Compound & Space group & System & measured & Method & Remark & Result \\
\hline
monoclinic AlW$_2$Mo$_3$ & Pm, monoclinic & +2% isotropic strain within the (100) plane & - & PET-MAD-S 1.6 (machine-learned potential) & - & volume 16.1 A^3/atom \\
PbSiGe2 & P-4m2 & on the lattice of SnSiGe2 & - & revPBE & doubtful & near-Fermi-level density of states (DOS, window half-width ≈ 0.2 eV) 0.075 states/eV per atom \\
4H-SiC & - & - & - & PET-OMat-S (machine-learned potential) & - & lowest Γ-point phonon frequency excluding acoustic modes (imaginary reported as negative) 190.6 cm^-1 \\
orthorhombic AlB$_7$N$_8$ & Pmm2, orthorhombic & at 2 gigapascals & - & SevenNet-l3i5+D3(BJ) (machine-learned potential) & - & volume 9.2 A^3/atom \\
tetragonal Pb$_2$ZrTaO$_6$ & P4/mmm, tetragonal & - & - & r2SCAN & - & a-axis lattice constant 5.821 angstrom; unit-cell parameter c 4.108 angstrom; theoretical density 9.336 g/cm3; average nearest-neighbor distance 2.197 angstrom; shortest O–neighbor distance in the first coordination shell 1.998 angstrom; distance from O to its farthest first-shell neighbor 2.118 angstrom \\
orthorhombic YFe$_6$Ga$_6$ & Immm, orthorhombic & - & - & PET-OMat-S (machine-learned potential) & - & volume 14.3 A^3/atom \\
pyrite-type ZnSe2 & Pa-3 & - & - & rSCAN & doubtful: it includes the strain energy of another functional's geometry & ΔH$_f$ -0.42 eV per atom \\
monoclinic CdHg$_5$S$_6$ & Pm, monoclinic & -0.75% isotropic strain within the (001) plane & - & PBE & - & volume 26.5 A^3/atom \\
monoclinic SnSiO$_4$ & Cc, monoclinic & - & - & RPBE & - & calculated E$_g$ (direct) 2.914 eV \\
ZrSi2O6 & C2 & +2% uniaxial strain along [100] & - & GLLB-SC & doubtful & directionally averaged hole effective mass (harmonic mean) 3.052 m0 \\
Ba2ZrSnO6 & P4/mmm & - & BaZr0.5Sn0.5O3 (alloy, Pm-3m): band gap = 4.2 eV (UV-vis diffuse reflectance at room temperature) & GW (G0W0@PBE) & - & calculated E$_g$ (direct) 3.700 eV \\
Bi$_2$BrICl$_4$ & - & atomically thin sheet, in-plane ε$_{xx}$ = ε$_{yy}$ = +0.5% & - & PBEsol & doubtful & ionization potential (IP) 7.29 eV \\